{"compound": "NiAs-type ScTe", "system": "Sb dopant on a Sc site, 1 out of 18", "method": "r²SCAN", "remark": "doubtful: it includes the strain energy of another functional's geometry", "substitution energy E_sub [eV]": 3.5}
{"compound": "cubic MoGe", "space_group": "P213", "method": "optB88-vdW", "formation enthalpy [eV/atom]": 0.0}
{"compound": "tetragonal Ag8Sn", "space_group": "I4/mmm", "method": "optB88-vdW", "remark": "doubtful: it includes the strain energy of another functional's geometry", "formation enthalpy [eV/atom]": 0.0}
{"compound": "InP(110)", "system": "14.5 Å slab", "method": "GW (G0W0@PBEsol)", "calculated min. direct gap [eV]": 1.633, "lab value": "bulk InP (zincblende, F-43m): band gap = 1.42 eV"}
{"compound": "orthorhombic Hf3Se", "space_group": "Cmcm", "system": "Sn dopant on a Hf site (15-fold site), 1 out of 18", "method": "MACE-MPA-0 (machine-learned potential)", "substitution energy E_sub [eV]": 0.3}
{"compound": "orthorhombic Y2CoRh3B4C2", "space_group": "C222", "method": "PBEsol", "near-Fermi-level density of states (DOS, window half-width ≈ 0.4 eV) [states/eV per atom]": 0.468, "YRh2B2C–YCo2B2C mixing energy (I4/mmm endmembers as reference) [meV/atom]": 7.935}
{"compound": "Cu3Ga3S2O4", "space_group": "P-1", "method": "PBEsol", "CBM effective mass [m_e]": 0.32}
{"compound": "hexagonal HoCuPb(11-20)", "space_group": "P63mc", "system": "4.6 Å slab", "method": "PBEsol", "work function Φ [eV]": 3.8}
{"compound": "orthorhombic CsUCuSe3", "space_group": "Cmcm", "method": "HSE06", "near-Fermi-level density of states (DOS, window half-width ≈ 0.4 eV) [states/eV per atom]": 0.000, "largest on-site spin moment [μ_B]": 1.936}
{"compound": "hexagonal KHBr2(11-20)", "space_group": "P63/mmc", "system": "10.2 Å slab", "method": "HSEsol", "electron affinity (EA) [eV]": 1.7}
{"compound": "tetragonal AgCu2GaS4", "space_group": "I-42m", "system": "Si dopant on a Ga site, 1 out of 4", "method": "SOGGA11", "remark": "doubtful: it includes the strain energy of another functional's geometry", "substitution energy E_sub [eV]": -0.5}
{"compound": "Sr2Pt4NiGe3", "space_group": "P-4m2", "method": "MACE-MPA-0 (machine-learned potential)", "compression modulus [GPa]": 97}
{"compound": "orthorhombic Y7Pt2Se2(010)", "space_group": "Imm2", "system": "15.1 Å slab", "method": "PBEsol", "work function Φ [eV]": 3.6}
{"compound": "triclinic Ta3WS6Te2", "space_group": "P1", "system": "neutral vacancy on the S sublattice (site 5 of 6), 24-atom host supercell, chemical potentials taken from the elemental phases", "method": "MS-PBEl", "remark": "doubtful: it includes the strain energy of another functional's geometry", "E_f [eV]": 3.3}
{"compound": "WNi2", "space_group": "Immm", "method": "PET-OMat-S (machine-learned potential)", "formation enthalpy [eV/atom]": -0.1}
{"compound": "tetragonal Pt3Ni2Au(110)", "space_group": "P4/mmm", "system": "3.9 Å slab", "method": "PBEsol+DMFT", "calculated band gap Eg [eV]": 0.0}